First-principles data

elpasolite Rb2KScF6 (Fm-3m) | DFT (PBE) | volume 19 Å3/atom; vs lab value: volume 18.34 Å³/atom (300 K, diffraction)